Computed values

MS1 run on Cs1 I6 Mn1 Sc1 (P312, #149) finished: net magnetization = 0.6 μB/atom
WC run on RhCo (R-3m) finished: net magnetization = 1.0 μB/atom
r2SCAN meta-GGA run on Co3 Ni1 Pd2 Pt2 (P-4m2, #115) finished: net magnetization = 1.1 μB/atom
HSE06 hybrid DFT run on Cr1 Pd6 Ru1 (P4/mmm, #123) (remark: doubtful) finished: net magnetization = 1.0 μB/atom
r2SCAN meta-GGA run on Ti4Ir2Co4NiPtAl4 (I-42m), +2% uniaxial strain along [001], other dimensions held finished: net magnetization = 0.4 μB/atom
AM05+U run on Bi2 Cl1 Gd1 O4 (P4/mmm, #123), -2% biaxial strain in the (001) plane finished: net magnetization = 0.9 μB/atom
PBEsol+SOC run on Cu1 Fe3 O1 (Pm-3m, #221) finished: net magnetization = 1.4 μB/atom
DFT-LDA run on Mn1 Te1 (P4/nmm, #129), on the lattice of CoTe finished: net magnetization = 0.8 μB/atom
HSE06 hybrid DFT run on Cs2 Cu1 H4 (I4/mmm, #139) finished: net magnetization = 0.1 μB/atom
TM run on Al2 Mn2 Ni1 Ti2 V1 (P-4m2, #115) finished: net magnetization = 0.7 μB/atom
r2SCAN meta-GGA run on β-FeB finished: net magnetization = 1.0 μB/atom; vs observed: saturation moment per atom = 0.549 μB (powder, magnetometry)
GGA-PBEsol run on Ru2Co4Ni (R3m) finished: net magnetization = 0.9 μB/atom
GGA-PBEsol run on Mn2Co21B6 (Fm-3m) finished: net magnetization = 0.8 μB/atom
v2-sregTM run on Cu1 Mn2 Ni2 Pd1 (I4mm, #107) finished: net magnetization = 1.5 μB/atom
GGA-PBEsol run on post-perovskite Fe2O3 (Cmcm, #63), +2.4% biaxial strain in the (010) plane, other dimensions held finished: net magnetization = 1.2 μB/atom; vs observed: unstrained Fe2O3 (maghemite (γ)): saturation moment per atom = 0.5 μB
PBEsol+SOC run on C7H7Cl2CuN7 (P-1) finished: net magnetization = 0.0 μB/atom
rMS-RPBEl run on Mg2 Mn1 S8 Sc3 (R-3m, #166), at 2 GPa finished: net magnetization = 0.3 μB/atom
r2SCAN meta-GGA run on Ca1 Cu2 S4 V1 (I-42m, #121), at 3 GPa finished: net magnetization = 0.1 μB/atom
GGA-PBEsol run on Co2 Ni1 Pd6 (Fmmm, #69) finished: net magnetization = 0.7 μB/atom
vdW-DF2 run on Co1 Ni4 (Immm, #71), on the lattice of RuNi4 finished: net magnetization = 0.8 μB/atom
r2SCAN meta-GGA run on AlMn (P4/mmm) (remark: not the ground state) finished: net magnetization = 0.0 μB/atom
HSE06 hybrid DFT run on Ag1 Ir6 Ni1 (P4/mmm, #123), on the lattice of PtAgIr6 finished: net magnetization = 0.7 μB/atom
DFT-LDA run on C1 N2 Ni1 (Cmcm, #63) finished: net magnetization = 0.0 μB/atom
r2SCAN meta-GGA run on Co1 Fe1 Rh1 V1 (Pmmm, #47) (remark: doubtful) finished: net magnetization = 0.7 μB/atom